DFT results

With r²SCAN+rVV10, we obtain for Y3SbO7 in P2_1/c a density of 5.71 g/cm³ and a cohesive energy of 6.47 eV/atom.
With r2SCAN meta-GGA, we obtain for SrSiN2 in I-42d an energy of formation of -1.33 eV/atom.
With r2SCAN meta-GGA, we obtain for Nb2VGa in P4_2/mmc a volume of 16.4 Å³/atom.
Calculations on KBiScRuO6 in R3 with HSE06 hybrid DFT yield a volume of 13.0 Å³/atom.
Calculations on IrP2O5 in Cmcm with r²SCAN+rVV10 yield a calculated band gap of 0.59 eV.
Calculations on NaFeCr4S8 in Cm with r2SCAN meta-GGA yield a shear modulus of 32 GPa and a Young's modulus of 82 GPa.
Calculations on BaTiO in P-1 with r2SCAN meta-GGA yield an energy of formation of -1.85 eV/atom.
Calculations on Ba4Sb2O9 in C2/c with HSE06 hybrid DFT yield a calculated band gap of 2.85 eV.
With r²SCAN+U, we obtain for Ni2ZrO4 in P-4m2 a volume of 11.4 Å³/atom.
With r2SCAN meta-GGA, we obtain for Mo3C2H in P-62m a shear modulus of 58 GPa and a Young's modulus of 161 GPa.
Calculations on Hf2Ni5N in Cmcm with r2SCAN meta-GGA yield a density of 11.04 g/cm³, an energy above competing phases of 289 meV/atom, a cohesive energy of 5.55 eV/atom and a states at Fermi level of 0.74 per eV per atom.
In the lab, CaF2 (Fm-3m) shows a smallest direct gap of 12.1 eV (far-UV reflectance). Calculations on calcium fluoride (CaF2) in Fm-3m with HSE06 hybrid DFT yield a calculated least direct gap of 9.72 eV.